Computed values

Compound	Space group	System	Theory	Remark	Result	measured
ordered Hf₀.₂₅Zr₀.₇₅N	C2/m	-	PET-MAD-S 1.6 (machine-learned potential)	without LO-TO splitting	top optical phonon 499 cm⁻¹	-
Ga₃Al₃N₂P₄	Cm	-	LDA	-	lattice constant a 13.33 Å; lattice constant b 3.602 Å; lattice constant c 8.618 Å; density 3.693 g/cm³; mean distance to the nearest neighbour 2.093 Å; β of the conventional cell 106.2 °	-
WMoSeTe₃	P3m1	-2.25% biaxial strain in the (0001) plane, other dimensions held	LDA	-	calculated band gap 0.59 eV	-
ZnCTe2	R3m	-	rev-vdW-DF2	-	energy of formation 0.67 eV per atom	-
Cs₂PdF₄	I4/mmm	on the lattice of Cs2CuF4	GGA-PBE	-	calculated band gap 0.00 eV	-
InBNAs	Pmm2	-	LDA	-	volume 15.6 Å³ per atom	-
hafnium oxydifluoride	P4/mmm	at 3 GPa	LDA	-	volume 15.9 Å³ per atom	-
ilmenite-type LiAsO3	R-3	-	MACE-MPA-0 (machine-learned potential)	-	volume 10.1 Å³ per atom	volume = 9.48 Å³/atom (diffraction)